Calculated properties

compound & space group & case & theory & calculated min. direct gap [eV] & observed \\
\hline
Mg$_4$ZnO$_5$ & I4/m & +2% biaxial strain parallel to (001) & revTPSS & 3.668 & - \\
KH3F4 & R-3c & +1.5% uniaxial strain along [1-100] & HSE06@PBE & 9.572 & - \\
SiO$_2$ (silica) & C2/c & uniaxial strain ∥ [001]: -1.6% & PW91 & 5.782 & unstrained SiO2 (P42/mnm): optical gap = 8.75 eV (single crystal, 290 K, optical absorption threshold) \\
GaY$_2$N$_3$ & P3m1 & - & GW (G0W0 from PBE) & 1.955 & - \\
RbSnI$_3$ (rubidium tin iodide) & Pm-3m & - & GW (G0W0 from PBE) & 0.842 & - \\
InB$_5$As$_6$ & Cm & - & GGA-PBEsol & 0.939 & - \\
InGa$_3$Te$_4$ & P3m1 & - & HSE06@PBE & 0.852 & - \\
ScYO$_3$ & R-3c & 10 GPa & PW91 & 3.512 & - \\